First-principles data

Calculations on Zr_Hf in Hf2Pd9Sn intermetallic in P4/mmm, no. 123 (1 out of 4) with DFT (PBEsol) yield a density of states within about 0.4 eV of the Fermi level of 0.164 states/eV per atom.
With r2SCAN+D3(BJ)-ATM, we obtain for a nanosheet of calcium bismuth sulfide CaBi2S4 an ionization energy of 6.7 eV.
In experiments on Co2Al5 (P63/mmc), the formation enthalpy is -70 kcal/mol (hexagonal). With r2SCAN+rVV10, we obtain for Co2Al5 intermetallic in P6_3/mmc, no. 194 a formation energy of -0.4 eV/atom.
With DFT-LDA, we obtain for neutral V_In in CaAg5In intermetallic in I-4m2, no. 119 (cell size N_atoms = 28) a density of states within about 0.4 eV of the Fermi level of 0.350 states/eV per atom.
Measurements on BP (F-43m) find a smallest direct gap of 4.25 eV (film, photo- and electroreflectance). Calculations on the wurtzite BP (10-10) surface in P6_3mc, no. 186 (13.8-Å-thick slab) with HSE06@PBE yield a computed smallest direct gap of 2.260 eV.
Calculations on K_Sr in strontium tungsten oxide SrWO4 in C2/c, no. 15 (1 out of 4) with DFT (PBEsol) (remark: doubtful: it relaxed to a cell whose proportions differ from the given one's by over 8%) yield a net spin moment of the cell of 0.999 μB and a largest spin moment on one atom of 0.069 μB.
Calculations on Fe4Pt intermetallic in I4/m, no. 87 with r2SCAN meta-GGA yield a density of states within about 0.2 eV of the Fermi level of 0.509 states/eV per atom, a spin polarisation near the Fermi level of -53.24 % and a largest spin moment on one atom of 2.969 μB.
Calculations on the (100) surface of Mg4PdAl intermetallic in I422, no. 97 (13.4-Å-thick slab) with DFT-LDA yield a work function of 3.7 eV.
With DFT-LDA, we obtain for Ba_Fr in Fr2HCl in R-3m, no. 166 (1 out of 14) (remark: doubtful) a net spin moment of the cell of 0.015 μB and a largest spin moment on one atom of 0.000 μB.
With HSE06+D3, we obtain for a nanosheet of magnesium vanadium iodide Mg2VI6 in P-31m, no. 162 (1 ML) an electron affinity of 2.5 eV.
Calculations on the (110) surface of MgHgTe2 in I-42d (11.4 Å film) with DFT-LDA yield an electron affinity of 4.2 eV.
Calculations on the (100) surface of BaInAs in Pnma (7.8 Å film) with r2SCAN meta-GGA yield a surface energy of 0.7 J/m2.
Calculations on TaMoReS6 in Cm with DFT-LDA yield a hole mass (harmonic mean over directions) of 0.976 m_e.
Calculations on GaZr2Se3S in C2/m, no. 12 with BLYP (remark: doubtful: it includes the strain energy of another functional's geometry) yield an energy of mixing from Zr2GaSe4 and Zr2GaS4 in the P2/m structure of 4.310 meV/atom.
Calculations on HgAg2GeS4 in I-4, no. 82 with HSE06 hybrid DFT yield a computed band gap of 1.6 eV.
Calculations on the (11-20) surface of lithium tin bromide LiSnBr3 in R3c, no. 161 (14.4-Å-thick slab) with DFT (PBEsol) yield an electron affinity of 3.7 eV.